DFT results

| Crystal | Symmetry | System | Method | Remark | Theoretical band gap [eV] | measured |
|---|---|---|---|---|---|---|
| Na3CrH6 | R-3 | - | B3PW91 | - | 5.04 | - |
| TaNbSi2C4 | P3m1 | -4.5% biaxial strain in (10-10), no Poisson relaxation | HSE06 hybrid DFT | - | 0.00 | - |
| VWPt2 | Cmmm | - | HISS+SOC | - | 0.00 | - |
| Cd3PbTe4 | Pmm2 | - | DD-RSH-CAM | - | 1.74 | - |
| Sc3GaAlN5 | I4mm | - | DD-r2SCANH | - | 1.49 | - |
| Na2YScSe3S | Pm | - | HSE06 hybrid DFT | - | 2.51 | - |
| CsKO | R3m | - | HSE06 hybrid DFT | - | 1.88 | - |
| PbMn2O6 | P-31m | - | HSE12s | not the ground state | 2.35 | - |
| wurtzite beryllium sulphide | - | - | HSE12s | - | 4.68 | BeS (F-43m): band gap = 5.5 eV |
| Ni2AuZn3 | P4/mmm | - | HISS | - | 0.00 | - |
| SnHgS2 | P3m1 | - | HSE06 hybrid DFT | doubtful: two programs disagree under PBEsol | 0.55 | - |
| Ga2AlSb3 | I-4m2 | - | r2SCAN0 | - | 1.76 | - |
| BiInS3 | R-3 | - | evGW0@r2SCAN | - | 1.91 | BiInS3 (Pnma): band gap = 1.3 eV (film, 500 nm, optical absorption) |
| ordered CdSe0.5Te0.5 | R3m | - | HSE06 hybrid DFT | - | 1.04 | - |
| HfSn2S5Se | Cm | -4.5% uniaxial strain along [001] | evGW0@PBEsol | - | 1.48 | - |
| ordered Al0.5In0.5N | P-4m2 | +1% strain applied along the [100] axis | optB88-vdW | - | 1.01 | Al0.5In0.5N (alloy, wurtzite, P63mc): optical gap = 2.56 eV (film, sputtered on sapphire, degenerate n-type 10^20-10^21 cm-3, Burstein-Moss shifted) |
| argutite (germanium oxide) | - | -1% strain applied along the [110] axis | B3LYP | - | 4.03 | unstrained GeO2 (rutile, P42/mnm): band gap = 4.68 eV |
| TiRh2Zn | Pmmm | - | HSE06 hybrid DFT | - | 0.00 | - |
| LiLa2CuO2S2 | P-4m2 | (100) plane strained biaxially by +1.6% | GW (G0W0 from HSE06) | - | 3.44 | - |
| cobalt cyanamide (CoCN2) | P63/mmc | (0001) plane strained biaxially by -3% | HSE06 hybrid DFT | - | 0.00 | - |
| Au4H4SeS3 | Cm | - | rVV10 | - | 1.62 | - |
| AgCu5 | P4/mmm | - | HSE06 hybrid DFT | - | 0.00 | - |
| strontium zincate (SrZnO2) | Pnma | - | HSE06 hybrid DFT | - | 3.86 | SrZnO2 (Pnma): band gap = 3.95 eV (nanostructure, optical absorption edge) |
| K2BaMnBr6 | P-3m1 | - | B1WC | - | 4.04 | - |
| WMo2S5Se | P3m1 | - | r2SCAN+D3(BJ) | - | 0.59 | - |
| SrZn2AlSi | Imm2 | constrained to the CaZn2AlSi lattice | optB86b-vdW | - | 0.00 | - |
| AlB4N5 | I-4 | P = 8 GPa | DFT (PBEsol) | - | 3.83 | - |
| ScY2LuO6 | P3m1 | - | AM05 | - | 3.65 | - |
| Ti2Au2NiCuZn2 | P-4m2 | - | HSE06 hybrid DFT | - | 0.00 | - |
| TaMo3Se7Te | P3m1 | at 3 GPa | rVV10 | - | 0.00 | - |
| CaBi2SnO6 | R3 | -0.5% uniaxial strain along [11-20] | HSE06 hybrid DFT | - | 4.32 | - |
| strontium carbonate (SrCO3) | R3m | -1.5% strain applied along the [0001] axis | DFT (PBEsol) | - | 4.41 | - |